Computed values

Ga5ScN6 (space group Pmm2, No. 25)
functional: PET-OMat-S (machine-learned potential)
V/N: 12.2 Å³ per atom

Hf2FeCd (space group P4/mmm, No. 123)
functional: DFT-LDA
ΔHf: -0.21 eV atom⁻¹

YSc2Se3 (space group P-3m1, No. 164)
functional: r2SCAN meta-GGA
ΔHf: -1.87 eV atom⁻¹

MgSn2Bi2 (space group R-3m, No. 166)
functional: PET-MAD-S 1.6 (machine-learned potential)
remark: without LO-TO splitting
highest phonon wavenumber at q = 0 (without LO–TO splitting): 155 1/cm

Mg2SnTe4 (space group I-42m, No. 121)
functional: GW (G₀W₀@PBE)
theoretical direct gap Eg,dir: 2.288 eV

C6H14O5 (space group C2, No. 5), P = 6 GPa
functional: mBEEF
remark: doubtful
me*: 1.61 m_e

GePtO4 (space group I41md)
functional: MACE-MPA-0 (machine-learned potential)
ΔHf: -1.18 eV atom⁻¹

Ba2Si3O8 (space group P2_1, No. 4), +1.5% biaxial strain parallel to (001), zero out-of-plane strain
functional: PBEsol+D3(BJ)
remark: doubtful
directionally averaged hole effective mass (harmonic mean): 4.463 m_e

V2Mn3Co (space group R-3m, No. 166)
functional: r2SCAN meta-GGA
R at 589 nm: 64.75 %
n at 589 nm: 3.846
extinction coefficient k at 589 nm: 4.490
n at 193 nm: 0.870
extinction coefficient k at 193 nm: 2.398

Sr2RhCoSi2 (space group P-4m2, No. 115), +3.6% biaxial strain parallel to (001), zero out-of-plane strain
functional: PET-OMat-S (machine-learned potential)
strain energy: 21.98 meV per atom
mean biaxial stress (tension positive): 3.535 GPa

ordered Mg0.5Hg0.5Te0.125S0.125Se0.75 (space group Cm, No. 8)
functional: MACE-MPA-0 (machine-learned potential)
isotropic shear modulus μ (Hill approximation): 14.28 GPa
aggregate Young's modulus Y (VRH): 38.24 GPa
VRH Poisson's ratio: 0.338
aggregate compressional wave velocity VP: 3.283 km/s
S-wave velocity of the polycrystalline material: 1.623 km/s
Debye temperature from elastic constants: 175.8 K

Mo2Ir3Co3 (space group Pm, No. 6)
functional: PBEsol+DMFT
maximum long-time d-shell magnetic moment in the paramagnetic phase: 0.473 μ_B
largest unscreened (instantaneous) d-shell local moment: 1.767 μ_B
quasiparticle mass enhancement 1/Z: 1.461

Hf2VGe2 (space group P4/mbm)
functional: PBEsol+DMFT
maximum long-time d-shell magnetic moment in the paramagnetic phase: 0.550 μ_B
largest unscreened (instantaneous) d-shell local moment: 1.975 μ_B
quasiparticle mass enhancement 1/Z: 1.375

L12 TiPd3 (space group Pm-3m)
functional: DFT-LDA
V/N: 14.1 Å³ per atom
observed: volume = 13.94 Å³/atom (diffraction)

ordered Sn2.5Ge1.5C (space group R3m, No. 160)
functional: GAM
remark: doubtful: it includes the strain energy of another functional's geometry
ΔHf: 0.69 eV atom⁻¹

HfSnPt2Se8 (space group P2/m, No. 10)
functional: rev-vdW-DF2
V/N: 23.5 Å³ per atom